At the v2-sregTM level, HfGe (Pnma, no. 62) shows a calculated band gap of 0.00 eV. Experimentally, it has a band gap of 0 eV (metallic, no gap).

At the HSE06+BSE level, TlO₃Cl (R3m, no. 160) shows an E_b^exc of the direct-exciton ground state of 1.088 eV, a lowest bright exciton energy of 4.952 eV and a n at 589 nm including e–h interaction of 2.033.

At the SG4 level, NbCo4Al (F-43m) (-1.5% uniaxial strain along [001]) shows a density of electronic states g(E) within roughly 0.2 eV on either side of the Fermi level of 1.220 states/eV per atom, a strain energy E_s of 1.954 meV atom⁻¹ and an applied uniaxial stress (σ > 0 for tension) of -3.420 GPa.

At the MACE-MPA-0 (machine-learned potential) level, PdHf₈ (I4/mmm, no. 139) (remark: without LO-TO splitting) shows an ω_max(Γ) of 116 1/cm.

At the HSE06+D3(BJ) level, ZrHf₂S₄Te₂ (P3m1, no. 156) (at 2 GPa) shows a calculated band gap of 0.00 eV.

At the DFT (r2SCAN) level, Cr₂Ta (Fd3̄m, no. 227) (+2% uniaxial strain along [111], other dimensions held) shows a mean NN distance of 2.584 angstrom, a distance from tantalum to the closest atom in its first coordination shell of 2.860 angstrom and a first-shell Ta bond distance (max.) of 3.038 angstrom.

According to PET-OMAD-S (machine-learned potential), α-AgGaO2 (R-3m) has an atomic volume of 11.9 Å³/atom. In the lab, AgGaO2 (Pna21) shows a volume of 13.59 Å³/atom (293 K, diffraction).

At the OFR2 level, Ti₂N₂O (I4/mmm, no. 139) (remark: doubtful) shows a hole effective mass (harmonic mean over directions) of 0.528 m₀.

At the optB86b-vdW level, IrPt₃Si₂ (Cm, no. 8) shows a density of electronic states g(E) within roughly 0.2 eV on either side of the Fermi level of 0.187 states/eV per atom.

At the rev-vdW-DF2 level, AlBN2 (Cm) (-1.5% biaxial strain in the (001) plane) shows an atomic volume of 8.8 Å³/atom.

At the rVV10 level, hexagonal GaTe shows a lowest zone-centre optic mode frequency (negative when imaginary) of 17.02 1/cm.

According to r²SCAN+SOC, BiAuRb₂ (Cmcm, no. 63) has a calculated minimum vertical band gap of 1.208 eV.

According to PET-OMAD-S (machine-learned potential), Pt₃Si₂ (P3̄m1, no. 164) (remark: without LO-TO splitting) has an ω_max(Γ) of 339 1/cm.

At the DFT (PBEsol) level, Na2ZnSnS4 (I-42m) shows a low-frequency dielectric constant of 7.5.

According to evGW0@r²SCAN, α-V2O5 (Pmmn) (+4.5% uniaxial strain along [010], other dimensions held) has a calculated band gap of 4.03 eV. As measured, unstrained V2O5 (orthorhombic layered (Pmmn)) has an optical gap of 2.3 eV (single crystal, 300 K, transmission EELS).

At the PBEsol+DMFT level, W₃Nb₂Mo (P4/mmm, no. 123) shows a calculated band gap of 0.00 eV.